hexagonal La2O3 [P-3m1] was studied in DFT-LDA (remark: doubtful), where its electron effective mass equals 1.30 m_0.
wurtzite SZn ([0001] axis strained by -3%, remaining dimensions unchanged) was studied in DFT (PBE), where its electron effective mass equals 0.18 m_0. Measurements on unstrained SZn (P63mc) find an electron mass of 0.28 m_e (experimental value quoted from Madelung's 1992 compilation).
Within DFT (r2SCAN), AlBN<sub>2</sub> [P-4m2] (-1% (110) biaxial strain) is found to have an electron effective mass of 0.40 m_0.
Within PBE+D4, Bi2O2Se [I4/mmm] (+1.5% biaxial strain in the (001) plane) is found to have an electron effective mass of 0.15 m_0. As measured, unstrained Bi2O2Se (I4/mmm) has an electron mass of 0.37 m_e (along c).
GeSi<sub>3</sub> [P3m1] (uniaxial strain ε = -1.5% along [0001]) was studied in GFN1-xTB (tight binding), where its electron effective mass equals 0.30 m_0.
AsB<sub>2</sub>Sb [R3m] was studied in DFT (PBEsol), where its electron effective mass equals 0.30 m_0.
Within DFT (r2SCAN), MgO<sub>2</sub>Zn [P4/mmm] (under +3% shear between [001] and [100]) is found to have an electron effective mass of 0.26 m_0.
Within DFT (PBE), rock-salt ClLi is found to have an electron effective mass of 0.47 m_0.
Within WC, Pb<sub>3</sub>SrTe<sub>4</sub> [Pm-3m] is found to have an electron effective mass of 0.13 m_0.
Within DFT (PBE), Rb4BrF3 [Pm-3m] is found to have an electron effective mass of 0.48 m_0.
marcasite-type OsP<sub>2</sub> [Pnnm] was studied in WC, where its electron effective mass equals 0.75 m_0.
F<sub>8</sub>MgZn<sub>3</sub> [Immm] was studied in DFT (PBEsol), where its electron effective mass equals 0.46 m_0.
Within WC, AgCl<sub>6</sub>Cs<sub>2</sub>Sb double perovskite [Fm-3m] (+3.6% (111) biaxial strain) is found to have an electron effective mass of 0.36 m_0.
Within DFT-LDA, LuNbO4 [I41/amd] is found to have an electron effective mass of 0.93 m_0.
zinc-blende CdS [F-43m] (2 GPa) was studied in DFT (PBEsol), where its electron effective mass equals 0.12 m_0. Measurements on CdS (hexagonal, P63mc) at ambient pressure find an electron mass of 0.21 m_e.
LiPN2 [I-42d] (-1% uniaxial strain along [100]) was studied in AM05, where its electron effective mass equals 0.44 m_0.
Within rSCAN, BGaPSb [P3m1] is found to have an electron effective mass of 0.36 m_0.
Within DFT-LDA, hexagonal CdTe is found to have an electron effective mass of 0.05 m_0. As measured, CdTe (F-43m) has an electron mass of 0.11 m_e (298 K).
ScGa2AlN4 [P-42m] was studied in PBE+SOC, where its electron effective mass equals 0.27 m_0.
Al<sub>2</sub>AsSb [P-4m2] ((001) biaxial strain, ε<sub>∥</sub> = +1.5%, ε<sub>⊥</sub> = 0) was studied in DFT (PBE), where its electron effective mass equals 0.12 m_0.
BeO<sub>4</sub>W [F-43m] was studied in optB86b-vdW, where its electron effective mass equals 2.77 m_0.
Within MS2, zinc-blende GaP [F-43m] (at 1.5 GPa) is found to have an electron effective mass of 0.33 m_0. Experimentally, GaP (F-43m) has an electron mass of 0.25 m_e (n-type, cyclotron mass, B along [100], pulsed-field cyclotron resonance).
InAl2BN4 [P-42m] (+2% uniaxial strain along [001]) was studied in LDA+SOC, where its electron effective mass equals 0.28 m_0.
nitratine (NNaO<sub>3</sub>) (7.5 GPa) was studied in DFT-LDA, where its electron effective mass equals 2.82 m_0.